Calculated properties

monoclinic Hf2S2SeTe3Zr (space group Cm) by r2SCAN+D3(BJ) → volume 27.3 Å³/atom
orthorhombic Al2RuW (space group Amm2) by DFT (PBEsol) → volume 14.4 Å³/atom
orthorhombic HfMoSi (space group Fmmm) by PET-OMAD-S (machine-learned potential) → volume 15.9 Å³/atom
Ti5MoAl2C4 (space group P-3m1) by optPBE-vdW → volume 12.8 Å³/atom
monoclinic NaO3 (space group P21), -1% uniaxial deformation along [001] by HSE06 hybrid DFT (remark: doubtful: it relaxed to a cell whose proportions differ from the given one's by over 8%) → volume 13.5 Å³/atom [measured: unstrained NaO3 (Imm2): volume 13.33 Å³/atom (diffraction)]
NaLaLiInCl6 (space group R3) by r2SCAN+rVV10 → volume 27.4 Å³/atom
Cd3SnSe4 (space group I-42m), +2% uniaxial strain along [100] by HSE06 hybrid DFT → volume 31.3 Å³/atom
rhombohedral IrTa2Ti3 (space group R-3m) by HISS → volume 16.5 Å³/atom
trigonal Mo3NbS2Se6 (space group P3m1) by r2SCAN+D3(BJ)+SOC → volume 20.2 Å³/atom
wurtzite BP, +0.8% uniaxial deformation along [11-20] by PET-OMat-S (machine-learned potential) → volume 11.8 Å³/atom [measured: unstrained BP (F-43m): volume 11.77 Å³/atom (diffraction)]
trigonal CdIr2Sn2 (space group P-3m1), biaxially strained by +3% in the (0001) plane by HISS → volume 19.7 Å³/atom
rhombohedral Co3IrSb4Te4 (space group R3) by LDA+U → volume 19.8 Å³/atom
tetragonal ClLaO4Sb2 (space group P4/mmm) by SCAN+rVV10 → volume 16.4 Å³/atom
tetragonal Cd2MgTe4Zn (space group P-42m) by r2SCAN meta-GGA → volume 33.1 Å³/atom
CrF3 (space group R-3c) by DFT (PBEsol) → volume 11.6 Å³/atom
Au3Si (space group Pmm2) by HISS → volume 17.1 Å³/atom
tetragonal AlInMn (space group P42/mmc) by HSE12s (remark: not the ground state; doubtful) → volume 22.1 Å³/atom
rhombohedral CdTe (space group R3m) by r2SCAN meta-GGA → volume 35.3 Å³/atom [measured: CdTe (F-43m): volume 34.01 Å³/atom (diffraction)]
triclinic InSScSe3Zn (space group P1) by DFT (PBEsol) → volume 25.9 Å³/atom
trigonal BiHgP (space group P3m1) by r2SCAN meta-GGA → volume 27.6 Å³/atom
tetragonal RhSrZn (space group P4/nmm) by DFT (PBEsol) → volume 21.5 Å³/atom
triclinic S4SnW (space group P1) by BEEF-vdW (remark: doubtful: it relaxed to a cell whose proportions differ from the given one's by over 8%) → volume 23.3 Å³/atom
triclinic Cd2HgS2Se (space group P1) by DFT-LDA → volume 20.8 Å³/atom
B19 PtTi (space group Pmma), +1.5% uniaxial deformation along [001] by MEAM (force field) → volume 15.9 Å³/atom [measured: unstrained PtTi (Pm-3m): volume 16.26 Å³/atom (diffraction)]
Ba4H4At3Cl (space group I4mm) by r2SCAN meta-GGA → volume 30.0 Å³/atom
orthorhombic GaInS2 (space group Pmn21) by DFT-LDA → volume 20.4 Å³/atom
trigonal La2N (space group P-3m1) by r2SCAN meta-GGA → volume 26.5 Å³/atom
orthorhombic Cu2GeSTe2 (space group Imm2), -1.5% uniaxial deformation along [001] by HSE06 hybrid DFT → volume 23.9 Å³/atom
Zn2Cu (space group P4/nmm), -3.6% biaxial strain in the (001) plane by r2SCAN meta-GGA → volume 13.0 Å³/atom
monoclinic Ba2Ca2GeSe8Si (space group Pm) by GAM → volume 30.7 Å³/atom
rhombohedral Mn4SSeTe2 (space group R3m) by PET-OMat-S (machine-learned potential) → volume 27.6 Å³/atom
rhombohedral Al5P3Sb2 (space group R3m), biaxially strained by -1.5% in the (10-10) plane by DFT (PBEsol) → volume 23.2 Å³/atom